formula, space group, functional, cell volume per atom [Å3/atom], measured
NiTe2, Pnnm, OFR2, 22.1, NiTe2 (P-3m1): volume = 22.94 Å³/atom (diffraction)